Calculated properties

When a sheet of HfSSe is calculated with DFT (r2SCAN), the lattice parameter a is 3.711 Å, the unit-cell edge length b is 6.419 Å and the thickness between the outermost atoms is 3.192 Å. We ran DFT (r2SCAN) on ordered Hg₀.₇₅Zn₀.₂₅Te (space group Pc, monoclinic) and found that its lattice parameter a is 7.914 Å, its unit-cell edge length b is 9.141 Å, its lattice constant c is 7.896 Å, its density is 7.253 g cm⁻³, its average nearest-neighbor distance is 2.748 Å and its angle β between the conventional lattice vectors a and c is 109.3 degrees. When MnFe₂ intermetallic (space group Fmmm, orthorhombic) is calculated with DFT-PBEsol, the lattice parameter a is 2.760 Å, the unit-cell edge length b is 3.914 Å, the lattice constant c is 11.90 Å, the density is 8.610 g cm⁻³, the average nearest-neighbor distance is 2.394 Å and the shortest interatomic distance is 2.394 Å. We ran DFT (r2SCAN) on Co₃CdN (cobalt cadmium nitride) (space group Pm-3m, cubic) and found that its lattice parameter a is 3.821 Å. In experiments on Co3CdN (Pm-3m), a = 3.842 Å (diffraction). We ran DFT (r2SCAN) on Se substituting for Te (3-fold site) in AgTe3I (space group Pmna) (1 in 24) and found that its lattice parameter a is 16.39 Å, its unit-cell edge length b is 4.964 Å, its lattice constant c is 8.864 Å, its mean distance between the dopant and its 3 nearest neighbours is 2.629 Å and its change in average atomic volume is -0.750 %. When Ga₇AlP₇As (space group Cm, monoclinic) is calculated with DFT (r2SCAN), the lattice parameter a is 25.40 Å, the unit-cell edge length b is 3.877 Å and the lattice constant c is 6.715 Å. We ran r²SCAN+rVV10 on a bismuth-on-platinum substitution in PtTeCl₂ (space group P2₁/m, monoclinic) (substituted fraction x = 1/8) and found that its lattice parameter a is 7.393 Å, its unit-cell edge length b is 3.732 Å, its lattice constant c is 7.980 Å, its mean distance between the dopant and its 5 nearest neighbours is 2.817 Å and its change in average atomic volume is 2.035 %. We ran DFT (r2SCAN) on a strontium-on-indium substitution in Pd₃In intermetallic (space group Pm-3m, cubic) (substituted fraction x = 1/8) and found that its lattice parameter a is 4.024 Å, its mean distance between the dopant and its 12 nearest neighbours is 2.935 Å and its change in average atomic volume is 1.875 %. When AgCuAl intermetallic (space group P2₁/m, monoclinic) is calculated with DFT (r2SCAN), the lattice parameter a is 4.688 Å, the unit-cell edge length b is 4.401 Å, the lattice constant c is 4.812 Å, the density is 7.589 g cm⁻³, the average nearest-neighbor distance is 2.633 Å and the angle β between the conventional lattice vectors a and c is 119.0 degrees. When a vanadium-on-cobalt substitution (6-fold site) in Hf₄Co₇Ge₆ (hafnium cobalt germanide) (space group Im-3m, cubic) (14.3% V substitution) is calculated with DFT (r2SCAN), the lattice parameter a is 7.832 Å, the mean distance between the dopant and its 6 nearest neighbours is 2.528 Å and the change in average atomic volume is 2.048 %. When MnCoSb (manganese cobalt antimonide) (space group Fm-3m, cubic) is calculated with DFT-PBEsol, the lattice parameter a is 11.38 Å. Experimentally, it has a = 11.73 Å (cubic Co2MnSb/MnSb superstructure with doubled cell, powder, X-ray diffraction). When a cadmium-on-gallium substitution in BaZn₃Ga₄ intermetallic (space group P4/mmm, tetragonal) (substituted fraction x = 1/16) is calculated with DFT (r2SCAN), the lattice parameter a is 4.465 Å, the lattice constant c is 8.198 Å, the mean distance between the dopant and its 5 nearest neighbours is 2.733 Å and the change in average atomic volume is 1.103 %.